r2SCAN meta-GGA predicts that monoclinic Ga$_{2}$AlFe$_{6}$B$_{6}$ (#12) has a volume of 9.1 Å³ per atom.
SevenNet-l3i5 (machine-learned potential) gives baddeleyite (zirconium oxide) a volume of 12.2 Å³ per atom. Experiment gives it a volume of 11.88 Å³/atom (diffraction).
GGA-PBEsol predicts that BaRh2B2 (I4/mmm) has a volume of 17.0 Å³ per atom. When it is measured, the volume is 17.24 Å³/atom (diffraction).
GGA-PBEsol gives rhombohedral PtY$_{2}$Te (#166) a volume of 26.1 Å³ per atom.
GGA-PBEsol predicts that cubic W$_{2}$TaTi (#216) has a volume of 16.0 Å³ per atom.
r2SCAN meta-GGA predicts that cubic InRhNbNa (#216) has a volume of 17.0 Å³ per atom.
r2SCAN+rVV10 gives monoclinic Ni$_{2}$Hf$_{3}$Ge$_{4}$ (#12) a volume of 15.9 Å³ per atom.
vdW-DF3-opt1 predicts that La3Rh2In2Ga (Amm2) has a volume of 24.3 Å³ per atom.